Calculations on InGa₃Al₂N₆ (space group Cm) with DFT-PBEsol (remark: doubtful) yield a hole effective mass m_h* harmonically averaged over directions of 0.594 m₀.
With DFT-PBE, we obtain for BaSrAl₈ (space group Cmmm) (-1.6% uniaxial strain along [100]) (remark: without LO-TO splitting) a maximum zone-center phonon frequency (no LO-TO splitting) of 351 cm-1.
Calculations on YGaO₃ (space group R3c) with DFT-PBE yield an E_f of -2.6 eV/atom.
Calculations on Co₂Ni (space group P3̄m1) with EAM (force field) yield a cell volume per atom of 11 Å³ per atom.
Calculations on 15R-SiC (space group R3m) (+2.4% biaxial strain in the (0001) plane) with DFT-PBEsol yield an ε_s of 11. In the lab, unstrained SiC (15R, R3m) shows a static permittivity of 9.7 (in the basal plane).
Calculations on NbTiSi₄ (space group C2/m) with MACE-MPA-0 (machine-learned potential) yield a lowest Γ-point phonon frequency excluding acoustic modes (imaginary reported as negative) of 112.3 cm-1.
With DFT (LDA), we obtain for Ba₂HfZrO₆ (space group P4/mmm) a cell volume per atom of 14 Å³ per atom.
Calculations on InBP₂ (space group R3m) with DFT (LDA) yield a cell volume per atom of 18 Å³ per atom.
With DFT-r2SCAN, we obtain for KIn₂CSb (space group P4mm) (+3% biaxial strain in the (001) plane) an electronic density of states near the Fermi level (within about 0.2 eV) of 0.329 states/eV per atom and an average in-plane stress (σ_xx + σ_yy)/2 (tensile > 0) of 2.130 GPa.
With DFT-PBEsol, we obtain for ZrSiO₄ (space group I4₁/amd) a hole effective mass m_h* harmonically averaged over directions of 2.370 m₀.
With DFT-PBEsol, we obtain for cooperite (PtS) (-1.5% biaxial strain in the (100) plane) a cell volume per atom of 18 Å³ per atom. In experiments on unstrained PtS (P42/mmc), the volume is 18.36 Å³/atom (diffraction).
Calculations on RbAlO2 (space group Fd-3m) (+1.6% biaxial strain in the (111) plane, other dimensions held) with DFT-PBEsol yield a ΔE vs. the undeformed cell of 5.738 meV/atom and an average in-plane stress (σ_xx + σ_yy)/2 (tensile > 0) of 3.577 GPa.
With DFT-PBEsol, we obtain for InGaO3 (space group R32) a cell volume per atom of 11 Å³ per atom. Measurements on InGaO3 (P63/mmc) find a volume of 11.42 Å³/atom (diffraction).
Calculations on Cr₂GeO₄F₂ (space group Pnma) (on the lattice of V2GeO4F2) with DFT-PBEsol yield an effective mass of electrons of 1.40 m₀.
With revTPSS, we obtain for Ru₃Co₅ (space group Pmm2) (on the lattice of Fe3Co5) an electronic density of states near the Fermi level (within about 0.2 eV) of 1.135 states/eV per atom, a degree of spin polarisation around E_F of -21.88 % and a largest on-site spin moment of 1.679 Bohr magnetons.
Calculations on Ag4In2SnSb (space group Pmm2) (at 4.5 GPa) with DFT-PBEsol yield an electronic density of states near the Fermi level (within about 0.2 eV) of 0.385 states/eV per atom.
With DFT-r2SCAN, we obtain for In₃AlN₄ (space group Pm) an effective mass of electrons of 0.11 m₀.
With rev-vdW-DF2, we obtain for Sc2Ge2Te5 (space group P-3m1) a unit-cell parameter a of 4.169 angstrom, a c lattice constant of 17.07 angstrom, a volumetric mass density of 5.645 g cm⁻³, a mean nearest-neighbor separation of 2.916 angstrom, a shortest bond length from Ge to its first coordination sphere of 2.964 angstrom and a first-shell Ge bond distance (max.) of 2.993 angstrom.
Calculations on ZnO (space group F-43m) with vdW-DF-cx yield a cell volume per atom of 12 Å³ per atom. Measurements on ZnO (P63mc) find a volume of 11.90 Å³/atom (298 K, diffraction).
Calculations on t-HfO₂ (+1% uniaxial strain along [001]) with DFT-PBE yield a cell volume per atom of 11 Å³ per atom. In experiments on unstrained HfO2 (P21/c), the volume is 11.53 Å³/atom (diffraction).
With PET-OMat-S (machine-learned potential), we obtain for Au3Cu3Sn2 (space group Amm2) (+4.5% shear strain between [010] and [100]) a ΔE vs. the undeformed cell of 1.454 meV/atom and a σ_shear of 0.594 GPa.
With DFT-r2SCAN, we obtain for hexagonal close-packed W an electronic density of states near the Fermi level (within about 0.2 eV) of 0.861 states/eV per atom.
With DFT-PBEsol, we obtain for Ga₃AlAs₄ (space group Pmm2) a hole effective mass m_h* harmonically averaged over directions of 0.113 m₀.
Calculations on NbMoSSe₃ (space group P3m1) with DFT-PBE (remark: doubtful: it includes the strain energy of another functional's geometry) yield an E_f of -0.8 eV/atom.